{"compound": "AgGaSSe", "space_group": "Pm, monoclinic", "system": "under biaxial strain of -2.25% in the (010) plane", "method": "PBE+D3(BJ)", "average in-plane stress (σxx + σyy)/2 (tensile > 0) [GPa]": -3.189}
{"compound": "Ba2Hf2O5S", "space_group": "I4/mmm", "method": "HSE06@PBE", "calculated band gap [eV]": 3.5}
{"compound": "InGa2PBi2", "space_group": "I-4m2, tetragonal", "system": "under biaxial strain of +3% in the (001) plane", "method": "GGA-PBEsol", "calculated band gap [eV]": 0.0}
{"compound": "hcp copper", "system": "under biaxial strain of -2% in the (0001) plane", "method": "DFT-LDA", "DOS within ~0.2 eV of EF [states/eV per atom]": 0.310, "average band velocity magnitude at EF [10⁵ m/s]": 10.40, "energy difference ΔE with respect to the unstrained lattice [meV atom⁻¹]": 10.91, "average in-plane stress (σxx + σyy)/2 (tensile > 0) [GPa]": -8.447}
{"compound": "GeSiN2O", "space_group": "Cm, monoclinic", "system": "-2.4% [001] uniaxial strain", "method": "GGA-PBEsol", "distance from silicon to the furthest atom in its first coordination sphere [Å]": 1.739, "mean lateral strain ε_lat [%]": 0.303}
{"compound": "tetragonal scheelite NaO4I", "system": "at 3 GPa", "method": "MACE-MPA-0 (machine-learned potential)", "average volume per atom [A^3/atom]": 14, "measured": "NaO4I (I41/a) at ambient pressure: volume = 14.18 Å³/atom (diffraction)"}
{"compound": "rubidium hafnium selenide (Rb4HfSe4)", "space_group": "P-43m, cubic", "method": "HSE", "calculated band gap [eV]": 3.6}
{"compound": "copper(II) sulfide", "space_group": "P42/mmc, tetragonal", "system": "-0.8% [100] uniaxial strain", "method": "GGA-PBEsol", "remark": "doubtful", "σ (uniaxial, tension positive) [GPa]": -0.865}
{"compound": "indium aluminum oxide (InAlO3)", "space_group": "Cm, monoclinic", "system": "+2% (010) biaxial strain, out-of-plane dimension fixed", "method": "GGA-PBEsol", "calculated band gap [eV]": 1.5}
{"compound": "cesium tungsten oxide (CsW3O9)", "space_group": "P6/mmm, hexagonal", "system": "at 10 GPa", "method": "PET-OMat-S (machine-learned potential)", "average volume per atom [A^3/atom]": 14}
{"compound": "indium gallium aluminum phosphide (InGaAlP3)", "space_group": "P3m1, trigonal", "system": "with the lattice vectors of InGaAlAs3", "method": "GGA-PBEsol", "mh* (harmonic average over directions) [m_e]": 0.155}
{"compound": "strontium scandium niobium oxide (Sr4ScNbO8)", "space_group": "C2/m, monoclinic", "system": "+1% strain along [010], no Poisson relaxation", "method": "PET-OMAD-S (machine-learned potential)", "energy difference ΔE with respect to the unstrained lattice [meV atom⁻¹]": 1.098, "σ (uniaxial, tension positive) [GPa]": 2.427}
{"compound": "Sc2InGaSe6", "space_group": "R3", "method": "DFT-LDA", "average volume per atom [A^3/atom]": 23}
{"compound": "TaWCN", "space_group": "R3m, rhombohedral", "method": "rSCAN", "calculated band gap [eV]": 0.0}
{"compound": "intermetallic PtAgCu3", "space_group": "Cm, monoclinic", "system": "+2.25% [010]/[001] shear strain", "method": "GGA-PBE", "DOS within ~0.2 eV of EF [states/eV per atom]": 0.337, "energy difference ΔE with respect to the unstrained lattice [meV atom⁻¹]": 1.084, "shearing stress [GPa]": 1.130}
{"compound": "magnesium tin zinc oxide (MgSnZn2O4)", "space_group": "Cm, monoclinic", "system": "+4.5% strain along [001], no Poisson relaxation", "method": "HSE06@PBE", "calculated band gap [eV]": 1.9}
{"compound": "InSbSe2Te", "space_group": "R3m, rhombohedral", "method": "PBE+D3(BJ)", "mass density [g cm⁻³]": 6.310, "mean nearest-neighbor separation [Å]": 2.854, "unit-cell edge length a [Å]": 4.121, "c [Å]": 28.02, "average distance from the In site to its 6 nearest neighbors [Å]": 2.898}
{"compound": "thorium germanide (Th3Ge2)", "space_group": "P4/mbm, tetragonal", "method": "r²SCAN", "unit-cell edge length a [Å]": 7.997, "c [Å]": 4.165, "mass density [g cm⁻³]": 10.49, "mean nearest-neighbor separation [Å]": 2.969, "measured": "a = 7.951, c = 4.194 Å (Th3Si2 type), density = 10.48 g/cm³ (tetragonal)"}
{"compound": "K2As4S7", "space_group": "C2/c, monoclinic", "method": "MS2", "effective mass of electrons [m_e]": 1.61}
{"compound": "Ga3AlN4", "space_group": "Cm", "method": "GFN1-xTB (tight binding)", "average volume per atom [A^3/atom]": 13}
{"compound": "rock-salt lead telluride", "space_group": "Fm-3m, cubic", "system": "at 1 GPa", "method": "RPBE", "average volume per atom [A^3/atom]": 36, "measured": "PbTe (Fm-3m) at ambient pressure: volume = 33.36 Å³/atom (120 K, diffraction)"}
{"compound": "lead zirconium tin oxide (Pb2ZrSnO6)", "space_group": "Pmm2, orthorhombic", "system": "+1% (001) biaxial strain, out-of-plane dimension fixed", "method": "HSE06@PBE", "calculated band gap [eV]": 3.3}
{"compound": "HfZrSSe3", "space_group": "P3m1, trigonal", "method": "DFT-LDA", "calculated band gap [eV]": 0.2}
{"compound": "intermetallic NbNiCu2", "space_group": "F-43m, cubic", "method": "GGA-PBEsol", "average volume per atom [A^3/atom]": 13}